Computed values

1. β-Sn, +1.6% (001) biaxial strain: PET-OMAD-S (machine-learned potential) (remark: without LO-TO splitting) highest phonon wavenumber at q = 0 (without LO–TO splitting) 118 cm-1 [measured: unstrained Sn (beta-Sn, body-centred tetragonal, I41/amd): highest zone-centre phonon = 125.1 cm⁻¹ (300 K, Raman scattering)]
2. rhombohedral BaTiO3, (0001) biaxial strain, ε_∥ = +1.5%, ε_⊥ = 0: PBEsol calculated min. direct gap 2.886 eV [measured: unstrained BaTiO3 (tetragonal, P4mm): smallest direct gap = 3.13 eV (single crystal, 298 K, from k^2 extrapolation, optical absorption edge)]
3. BaMg2Sb2 [P-3m1]: PBEsol+D3(BJ) volume per atom 30.2 A^3/atom [measured: volume = 31.92 Å³/atom (diffraction)]
4. fluorite CdF2, +2.25% (001) biaxial strain: PET-OMat-S (machine-learned potential) ΔE vs. the undeformed cell 7.275 meV/atom, average in-plane stress (tensile positive) 3.749 GPa
5. As1 B3 N2 [I-4m2], -0.8% (001) biaxial strain: WC calculated min. direct gap 0.859 eV
6. Al1 As2 B1 [P-4m2]: PBEsol volume per atom 18.0 A^3/atom
7. α-Sc, at 2 GPa: PBEsol N(E) within ~0.2 eV of E_F 1.847 states/eV per atom, average Fermi velocity 2.553 10⁵ m/s, modulus of rigidity (Hill average) 36.48 GPa, aggregate Young's modulus Y (VRH) 91.99 GPa, single-crystal elastic constant C11 116.7 GPa, single-crystal elastic constant C12 44.52 GPa [measured: Sc (hexagonal, P63/mmc) at ambient pressure: C12 = 39.7 GPa (single crystal, 298 K); Sc (α, hcp, P63/mmc) at ambient pressure: shear modulus = 29.4 GPa (300 K), Young's modulus = 75.2 GPa (300 K), C11 = 99.3 GPa (300 K)]
8. ScInN2 [P-4m2]: mBJ average electron effective mass 0.35 mₑ
9. gold sulfide (Au2S) [Pn-3m]: PW91 volume per atom 25.6 A^3/atom [measured: volume = 21.09 Å³/atom (diffraction)]
10. zinc-blende BP [F-43m], at 10 GPa: PBEsol volume per atom 10.9 A^3/atom [measured: BP (F-43m) at ambient pressure: volume = 11.68 Å³/atom (diffraction)]
11. ordered ZnSe0.5Te0.5 [P-4m2], -2.4% (001) biaxial strain: PBEsol unit-cell parameter a 4.046 angstrom, lattice constant c 5.998 angstrom, ρ_calc 5.705 g/cm^3, mean nearest-neighbour distance 2.486 angstrom, shortest Se–neighbor distance in the first coordination shell 2.453 angstrom, longest Se bond length in the first coordination shell 2.453 angstrom
12. Ru-Ti-Al compound Ru4Ti3Al [Im-3m]: r2SCAN ρ_calc 8.453 g/cm^3, mean nearest-neighbour distance 2.637 angstrom, unit-cell parameter a 6.090 angstrom, average distance from Al to its 8 nearest neighbors 2.637 angstrom, average distance from Ti to its 8 nearest neighbors 2.637 angstrom
13. Al1 B1 N2 [R3m], +1.5% (0001) biaxial strain: PBEsol volume per atom 8.4 A^3/atom
14. rock-salt CaO [Fm-3m], at 12 GPa: PET-OMAD-S (machine-learned potential) (remark: without LO-TO splitting) highest phonon wavenumber at q = 0 (without LO–TO splitting) 331 cm-1 [measured: CaO (Fm-3m) at ambient pressure: highest zone-centre phonon = 295 cm⁻¹ (infrared dielectric response)]
15. calcium hydride (CaH2) [Fm-3m]: PBEsol polycrystalline longitudinal sound velocity 7.052 km/s, isotropic aggregate V_S 4.253 km/s, θ_D from the mean sound velocity 597.1 K
16. half-Heusler TiCoSb [F-43m]: LDA calculated min. direct gap 1.866 eV
17. ordered GaP0.25As0.25Sb0.5 [I-42m]: PBEsol frequency of the lowest Γ-point optical mode (negative values denote imaginary frequencies) 64.18 cm-1
18. zinc-blende Sn0.5Ge0.5, +0.8% (001) biaxial strain: RPBE N(E) within ~0.2 eV of E_F 0.028 states/eV per atom
19. Ru-Co-Ni-Al compound RuCoNiAl3 [P4mm]: LDA volume per atom 11.8 A^3/atom
20. tantalum niobium nitride (TaNb2N3) [P-6m2]: PBE formation energy from the elements -1.16 eV/atom
21. Rb3AgBr4 [Pm-3m]: r2SCAN (remark: doubtful: it includes the strain energy of another functional's geometry) mixing energy relative to RbBr and AgBr in the Fm-3m structure 108.6 meV/atom
22. beryllium zinc sulfide (BeZnS2) [P-4m2]: PBEsol static dielectric constant κ 8.3
23. antifluorite Na2Se, under uniaxial strain of -1.5% in the [001] direction: LDA ΔE vs. the undeformed cell 0.900 meV/atom, axial stress under uniaxial loading (tensile positive) -0.620 GPa
24. B1 In1 N2 [P-4m2], -1% (001) biaxial strain: PET-OMAD-S (machine-learned potential) volume per atom 9.8 A^3/atom